According to HSE06+D3, Hg2Te2SeS3 [No. 8] has a max. Γ phonon freq. (computed cell) of 352.1 cm^-1. According to r²SCAN, ScRbGeCl6 [No. 149] has a mean electronic dielectric constant ε∞ of 3.039, a polarization-averaged long-wavelength refractive index of 1.743 and a Δn (ne − no) of -0.228. According to WC, SnScAgO4 [No. 82] (remark: doubtful) has a harmonic mean of the directional hole effective masses of 4.164 m_e. According to PET-OMAD-S (machine-learned potential), nickel(II) sulfide [No. 225] has a cell volume per atom of 12.6 Å³/atom. Experimentally, NiS (R3m) has a volume of 13.96 Å³/atom (diffraction). According to GGA-PBEsol, Ba2Sb2S5 [No. 14] has a min. optical phonon freq. at Γ (imag. as negative) of -42.45 cm^-1, a mean electronic dielectric constant ε∞ of 8.153 and a polarization-averaged long-wavelength refractive index of 2.855. According to HSE06, Na5NCl2 [No. 166] has a computed Eg of 0.54 eV. According to LDA, ordered Sc0.5Ga0.5N [No. 8] (under uniaxial strain of +1% in the [010] direction) has a computed lowest direct bandgap of 1.794 eV. According to r²SCAN, Mo3TiB4 [No. 25] has a computed Eg of 0.00 eV. At the HSE06 level, Ga2Mg2CaN4 [No. 8] (in the CaMg2Al2N4 lattice) shows a computed lowest direct bandgap of 3.148 eV. According to HSE03, HfMoGe2 [Imm2] has a computed Eg of 0.00 eV. At the PBEsol+D3(BJ) level, Be6S5O [No. 157] ((0001) plane strained biaxially by +0.8%) shows a static k value of 7.8. According to HSE06, HfTi5C6 [P-3m1] (remark: doubtful: it includes the strain energy of another functional's geometry) has a ΔEf of -1.00 eV atom⁻¹. According to r²SCAN, CuIrBa2 [No. 160] ((0001) plane strained biaxially by -1.5%) has a cell volume per atom of 34.5 Å³/atom. At the LDA level, ScSr2SbO6 [No. 87] (remark: doubtful: it includes the strain energy of another functional's geometry) shows a ΔEf of -3.08 eV atom⁻¹. At the PBEsol+D3(BJ) level, AuNO2F6 [No. 10] (at p = 0.5 GPa) shows a cell volume per atom of 12.3 Å³/atom. At the HSE06+D3(BJ) level, ZnCuSr2 [No. 160] (in the Ba2CuZn lattice) shows a computed Eg of 0.00 eV. At the r²SCAN level, AlIn3As2Sb2 [No. 35] (remark: doubtful: the gap is so narrow that the bands may be inverted) shows a me* of 0.03 m_e. According to r²SCAN, PbAg2BeS4 [No. 82] has a D_calc of 5.303 g/cm3, an average nearest-neighbor distance of 2.277 angstrom, a unit cell dimension a of 5.753 angstrom, a cell length c of 10.60 angstrom and an average Pb-site bond length (4 nearest neighbors) of 2.546 angstrom. At the vdW-DF-cx level, cubic distrontium silicide [No. 225] ((001) plane strained biaxially by +1.6%) shows a strain energy of 4.185 meV atom⁻¹ and an average in-plane normal stress (+ tensile, − compressive) of 1.151 GPa. According to r²SCAN, TiHfPb2Se6 [No. 2] (remark: doubtful: the cell and its end members may not have kept one structure) has an enthalpy of mixing ΔH_mix from the P-1 end members PbHfSe3 and PbTiSe3 of 3.985 meV atom⁻¹. According to GGA-PBEsol, Ga2InNSb2 [No. 8] has an elastic-constant Debye temperature TD of 252.0 K. According to r²SCAN, ZnCu2CdO4 [No. 111] has a cell volume per atom of 11.5 Å³/atom. According to r²SCAN, AuNb3 [No. 223] has a D(E) averaged from about 0.4 eV below to about 0.4 eV above EF of 1.138 states/eV per atom, a GH of 66.10 GPa, an isotropic Young's modulus in the Voigt–Reuss–Hill (VRH) scheme of 178.1 GPa, an elastic tensor component C11 of 355.4 GPa, an elastic tensor component C12 of 113.7 GPa and an elastic tensor component C44 of 43.07 GPa. At the HSE06 level, Pd3CoSi8 [No. 65] (in the CoNi3Si8 lattice) shows a computed Eg of 0.00 eV. According to r2SCAN+D3(BJ)-ATM+SOC, ordered Ta0.5Nb0.5Mo [No. 12] has a ΔEf of -0.09 eV atom⁻¹. According to GGA-PBEsol, Ru5Ta [No. 123] has a D(E) averaged from about 0.2 eV below to about 0.2 eV above EF of 0.970 states/eV per atom, a ħω_p (directional average) of 7.160 eV, a basal-plane Drude plasma energy ħω_p of 7.925 eV, a Drude ħω_p (c-axis component) of 5.308 eV, a ρ0λ averaged over transport directions of 5.757 10⁻¹⁶ Ω m² and a resistivity–mean free path product in the basal plane of 4.591 10⁻¹⁶ Ω m². At the HSE06 level, TlLi3 [No. 225] ((111) plane strained biaxially by -0.5%) (remark: without LO-TO splitting) shows a highest optical phonon frequency at Γ of 349 cm^-1. According to GGA-PBEsol, ordered FeAl1.5Ga0.5 [No. 5] ((001) plane strained biaxially by +1%) has a cell volume per atom of 12.7 Å³/atom. According to r2SCAN+SOC, ScAs3Se2Te4 [No. 160] has a me* of 0.11 m_e. At the SG4 level, Pd3Sn4 [C2/m] shows a ΔEf of -0.56 eV atom⁻¹. According to HSE06, LiPtF6 [R-3] has a D(E) averaged from about 0.2 eV below to about 0.2 eV above EF of 0.678 states/eV per atom. According to PET-OMAD-S (machine-learned potential), NbHf3CN3 [No. 25] has a min. optical phonon freq. at Γ (imag. as negative) of 110.8 cm^-1.